First-principles data

HSE06 hybrid DFT predicts that ScZr5 (Cm) has a volume of 23.6 Å³/atom.
r2SCAN meta-GGA gives CaZnSi (calcium zinc silicide) (P6_3/mmc) a volume of 21.1 Å³/atom.
DFT (PBEsol) gives Mg2IrO4 (magnesium iridium oxide) (P2/m) (remark: doubtful) a volume of 10.5 Å³/atom.
DFT (PBEsol) predicts that Ir5Ni intermetallic (Amm2) has a volume of 13.6 Å³/atom.
DFT (PBEsol) gives Sc2Au2Zn3 (C2/m) (-2.4% biaxial strain in the (100) plane) a volume of 16.9 Å³/atom.
DFT (PBEsol) gives GaAlN2 (Cm) (-2.4% biaxial strain in the (001) plane) a volume of 10.6 Å³/atom.
HSE06 hybrid DFT gives Ag4In4Se5S3 (P1) ((001) plane strained biaxially by +2%) a volume of 27.4 Å³/atom.
r2SCAN+D3(BJ) predicts that CsSbN2 (Fd-3m) has a volume of 21.8 Å³/atom.
r2SCAN meta-GGA gives CO2 (P4_2/mnm) a volume of 9.1 Å³/atom. Measurements on CO2 (Pa-3) find a volume of 14.82 Å³/atom (150 K, diffraction).
r2SCAN meta-GGA gives Hf2Sn2C3O (R-3m) (pressure: 15 GPa) a volume of 12.3 Å³/atom.
DFT (PBEsol) gives ZnCdSn4O6 (Pm) (at 2.5 GPa) a volume of 16.2 Å³/atom.
DFT (PBEsol) predicts that Sr2CoOsO6 (I4/m) has a volume of 11.8 Å³/atom.
BEEF-vdW predicts that Li6PO5I (F-43m) has a volume of 11.7 Å³/atom.
HSE06 hybrid DFT predicts that Ti3SbO2 (P-3m1) (pressure: 12 GPa) has a volume of 11.9 Å³/atom.
EAM (force field) predicts that Fe3Pd3Ni2 intermetallic (Pmmm) has a volume of 12.9 Å³/atom.
MACE-MPA-0 (machine-learned potential) predicts that La2MnZnAs2S2 (P-4m2) ((100) plane strained biaxially by -0.5%) has a volume of 22.8 Å³/atom.
rev-vdW-DF2 gives LiCoCl3 (lithium cobalt chloride) (Cmc2_1) (FM) a volume of 21.1 Å³/atom.
SG4 predicts that CaAgTe2 (calcium silver telluride) (P4/mmm) has a volume of 27.4 Å³/atom.
r2SCAN meta-GGA predicts that Ga8AsP3Sb4 (C2) has a volume of 24.5 Å³/atom.
MACE-MPA-0 (machine-learned potential) gives ZrCrP (zirconium chromium phosphide) (Pnma) a volume of 14.8 Å³/atom.
GAM gives matlockite-type GdOCl a volume of 18.5 Å³/atom.
SevenNet-l3i5 (machine-learned potential) predicts that MnP-type VS (uniaxially strained by -1.6% along [100]) has a volume of 13.5 Å³/atom. Experimentally, unstrained VS (Pnma) has a volume of 14.11 Å³/atom (diffraction).
r2SCAN meta-GGA predicts that CaOsPtSi2 (calcium osmium platinum silicide) (I-4m2) has a volume of 17.0 Å³/atom.
r2SCAN+D3(BJ) gives MgBiF6 (magnesium bismuth fluoride) (C2/m) a volume of 13.4 Å³/atom.
HSE06 hybrid DFT predicts that ScRuZn5 (P4/mmm) (+1.2% biaxial strain in the (001) plane) has a volume of 17.2 Å³/atom.
EAM (force field) gives WCo7 intermetallic (Fm-3m) ((001) plane strained biaxially by +2%) a volume of 11.9 Å³/atom.
PET-OMat-S (machine-learned potential) predicts that Ti2Ag3 intermetallic (I4/mmm) has a volume of 17.5 Å³/atom.
DFT (PBEsol) predicts that V12Cr2SiGe (Fm-3) has a volume of 12.8 Å³/atom.
OFR2 gives Cr2N (chromium nitride) (Pbcn) a volume of 9.4 Å³/atom. Measurements on Cr2N (P-31m) find a volume of 9.97 Å³/atom (diffraction).
MACE-MPA-0 (machine-learned potential) gives Nb8Si (niobium silicide) (I4/mmm) a volume of 17.5 Å³/atom.
DFT-LDA gives AgCd2AlTe4 (silver cadmium aluminum telluride) (I-42m) a volume of 30.9 Å³/atom.
DFT (PBEsol) predicts that Fe14AlSn (Cmmm) has a volume of 11.6 Å³/atom.